Simulation summary

formula & symmetry & case & functional & remark & result & measured \\
\hline
FePd & #194 & - & PBE & - & net spin moment 1.6 μB per atom & FePd (alloy, Fm-3m): saturation moment per atom 1.685 μB (magnetic induction) \\
SnSi3C2Ge2 & P3m1 & (11-20) surface, 9.1 Å film & PBE & - & specific surface energy 0.7 J/m^2 & - \\
Ga4Al3Sb7 & #8 & - & LDA & - & theoretical largest gap near EF 0.697 eV; theoretical energy gap between occupied and unoccupied states 0.697 eV & - \\
Ag4BrCl3 & Pm-3m & - & PET-OMAD-S+D3(BJ) (machine-learned potential) & - & V/N 20 A^3/atom & - \\
Y2ScAlN4 & #160 & titanium atom occupying an yttrium lattice site (TiY) (site 4 of 4), doped with 25% titanium & PBE & - & lattice parameter a 3.204 Å; c-axis lattice parameter 62.74 Å; mean dopant–neighbour distance over the 6 closest atoms 2.188 Å; relative variation of the volume per atom -5.970 % & - \\
SrCu2O3 & #65 & (100) facet, 7.8 Å thin film & LDA & doubtful: it includes the strain energy of another functional's geometry & specific surface energy 1.2 J/m^2 & - \\
Ta3Ge4Si2 & #5 & (001) facet, 6.7 Å thin film & PET-OMat-S (machine-learned potential) & - & specific surface energy 1.8 J/m^2 & - \\
w-BN & #186 & - & PBE & - & theoretical lowest direct bandgap 8.242 eV & BN (hexagonal (layered), P63/mmc): smallest direct gap 6.42 eV (film, 300 K, photocurrent excitation spectroscopy) \\
diamond cubic Si & Fd-3m & (001) surface, 20.5 Å film, hydrogen-capped & HSE06@PBE & - & theoretical E_gap 1.5 eV & bulk Si (diamond structure, Fd-3m): band gap 1.12 eV \\
bcc K & - & (111) facet, 7.5 Å thin film & PBE & doubtful & DOS near EF (about ±0.2 eV) 0.749 states/eV per atom & - \\
Sc2Cd2InGaC4 & #121 & - & PBE & - & CBM effective mass 0.20 m0 & - \\
Ti2VN3 & I4/mmm & - & r2SCAN & - & heat of formation -1.7 eV/atom & - \\
Ge5Si & #44 & - & PBE & - & theoretical energy gap between occupied and unoccupied states 0.154 eV & - \\
SrCa2F6 & I4/mmm & (100) surface, 7.8 Å film & HSE06@PBE & - & ionization energy 8.5 eV & - \\
Hf6NiSb2 & #157 & germanium atom occupying an antimony lattice site (GeSb), sublattice concentration 1/6 & PET-MAD-S 1.6 (machine-learned potential) & - & substitutional energy -0.1 eV & - \\
Ag3SbSe3 & #161 & - & PBE & - & V/N 26 A^3/atom & - \\